Simulation summary

orthorhombic Li2SiS3 (Cmc2_1) by r²SCAN+rVV10 -> mass per unit volume 1.98 g/cm3, energy relative to competing phases -14 meV/atom, cohesive energy of the solid 4.09 eV per atom [experiment: density = 1.97 g/cm³ (equilibrium orthorhombic, calculated from lattice parameters)]
tetragonal Cu-Ag compound Cu3Ag (P4/nmm), (001) surface by DFT (r2SCAN) -> work function φ 4.34 eV
orthorhombic barium metaniobate (C222_1) by hybrid DFT (HSE06) (remark: without LO-TO splitting) -> top zone-centre optical mode 931 cm-1
Cu2HgSnS4 (I-42m), interstitial Fe by r²SCAN, against HSE06's band edges -> deepest defect energy level (above the VBM or below the CBM, whichever is closer) 0.29 eV
orthorhombic CuInTeS (I2_12_12_1) by r²SCAN+rVV10 -> mass per unit volume 5.57 g/cm3, energy relative to competing phases 48 meV/atom, cohesive energy of the solid 3.51 eV per atom
orthorhombic Zr3GeSi (Cmmm), (210) surface by DFT (r2SCAN) -> surface energy σ 2.05 J m⁻²
Mn2Fe3Ga3 (Pmmm) by r²SCAN, with faces that a learned potential relaxed and DFT didn't -> nanoparticle formation energy ΔE_f at a size of 5 nm, using slab models relaxed only with a machine-learned interatomic potential 0.051 eV per atom
hexagonal Eu-Pd-Al compound EuPd2Al3 (P6/mmm), (11-20) surface by DFT (r2SCAN) -> surface energy σ 1.29 J m⁻²
hexagonal Sr-Hg-Pb compound SrHgPb (P6_3mc) by r²SCAN+rVV10 -> degree of elongation of the equilibrium particle shape 1, equilibrium morphology flatness 1.162, mean surface energy of the equilibrium morphology 0.72 J m⁻², E_f of a 5 nm nanoparticle -0.429 eV per atom, equilibrium morphology sphericity 0.93
tetragonal Lu-Ag compound LuAg4 (I4/m), (110) surface by DFT (r2SCAN) -> work function φ 4.24 eV
tetragonal Zn2SnGeP4 (I-4) by r²SCAN+rVV10 -> proportion of the equilibrium crystal habit covered by {001} faces 3.1 %
MnSbSe4 (P2/m) by r²SCAN+rVV10 -> mass per unit volume 5.75 g/cm3, energy relative to competing phases 37 meV/atom, cohesive energy of the solid 3.27 eV per atom, density of states at the Fermi level 0.36 per eV per atom
monoclinic indium orthoniobate (C2/m) by hybrid DFT (HSE06) -> atomic volume 14.2 Å^3/atom [experiment: InNbO4 (P2/c): volume = 11.96 Å³/atom (diffraction)]
Li4CuAl3O8 (R-3m), neutral O vacancy, O-rich by DFT (r2SCAN) -> E_form 3.31 eV
In3GaBi4 (P-43m) by r²SCAN+rVV10 -> bulk elastic modulus 23 GPa
layered hexagonal MgMoN2 by HSE06 (on a learned potential's structures, which DFT didn't relax again where its forces were small, with any size correction from that potential's own relaxations, and in HSE06's lattice) -> copper interstitial migration energy along the most favorable pathway (HSE06) 0.959 eV
orthorhombic Y-Tl-Pb compound Y2TlPb3 (Amm2), (102) surface by DFT (r2SCAN) -> surface energy σ 0.71 J m⁻²
cubic Nb-Os-Pd compound Nb6OsPd (Pm-3), (100) surface by DFT (r2SCAN) -> surface energy σ 2.62 J m⁻²
monoclinic zirconium titanium nitride (ZrTi5N4) (C2/m) by DFT (r2SCAN) -> modulus of rigidity 121 GPa, Young's modulus E 305 GPa
hexagonal Lu-Ni-Ga compound Lu3Ni2Ga4 (P-6) by DFT (r2SCAN) -> modulus of rigidity 49 GPa, Young's modulus E 126 GPa
trigonal magnesium iridium phosphide (MgIr2P2) (P3_221) by hybrid DFT (HSE06) -> theoretical VBM–CBM gap 0.34 eV
monoclinic Zn4Ni5Te3O18 (C2/c) by r²SCAN+U -> bulk elastic modulus 154 GPa
tetragonal K-Pt-In compound KPt2In2 (I4/mmm), (001) surface by r²SCAN+rVV10 -> work function φ 2.51 eV
N-melilite (Y2Si3O3N4) by DFT (r2SCAN) -> atomic volume 11.8 Å^3/atom
rhombohedral calcium nitride fluoride (R-3m) by hybrid DFT (HSE06) -> net spin moment 0.00 Bohr magnetons per atom
monoclinic hafnium titanium tantalum nitride (HfTi3TaN4) (Cm) by DFT (r2SCAN) -> mass per unit volume 9.26 g/cm3, energy relative to competing phases 73 meV/atom, cohesive energy of the solid 6.94 eV per atom, density of states at the Fermi level 0.38 per eV per atom
pyroxene-type BiGaO3, (010) surface by band alignment in G0W0 (on r²SCAN's bands) (remark: about 1.7 eV more on a face of like energy) -> G₀W₀ ionisation potential (IP) 5.87 eV, G0W0 electron affinity 2.38 eV, G0W0 hole injection barrier from GaAs at the lowest-energy surface 0.13 eV
triclinic Zr7O11N2 (P1) by DFT (r2SCAN) -> self-trapped electron level depth 1.25 eV, E_ST (electron) 0.46 eV, self-trapping energy of a metal- or metalloid-centered electron polaron 0.46 eV
orthorhombic hafnium iron nitride (Hf3FeN) (Cmcm), (130) surface by RPBE (remark: on (130), nearest to Fe and Hf, at a higher saddle than the lowest, with the bond at 1.16 Å) -> E_TS for N2 dissociation in RPBE -0.896 eV
orthorhombic cadmium plutonium oxide (CdPuO4) (Cmmm) by DFT (r2SCAN) -> atomic volume 14.0 Å^3/atom
Nb2Mn3Co (P63/mmc) by DFT (r2SCAN) -> bulk elastic modulus 147 GPa
tetragonal Ir-Al compound Ir4Al (I4/m) by DFT (r2SCAN) -> bulk elastic modulus 310 GPa